DFT results

r2SCAN predicts that RbOH in I4/m has an E_form of -1.4 eV/atom. Measurements on RbOH (P21/m) find a formation enthalpy of -418.2 kJ/mol (298.15 K).
r2SCAN predicts that Cu6SnWS8 in F-43m has an E_form of -0.4 eV/atom.
PBE gives Tl3Sm in Pm-3m a cell volume per atom of 28 A^3/atom. In experiments on it, the volume is 26.16 Å³/atom (diffraction).
r2SCAN gives CsLi2NbS4 in I-42m an E_form of -1.3 eV/atom.
r2SCAN gives Co in P6_3/mmc an E_form of 0.0 eV/atom. Experiment gives Co (β, fcc, Fm-3m) a formation enthalpy of 0.11 kcal/mol (298 K, relative to α hexagonal Co).
HSE06 gives LiCrTcO4 in Cmc21 a magnetic moment of 0.0 μB per atom.
r2SCAN gives Pt5Ti2Sc2U in Cmcm (remark: the magnetic order is undecided) a magnetic moment of 0.0 μB per atom.
r2SCAN predicts that GaCo3Fe in R3m has a computed band gap Eg of 0.0 eV.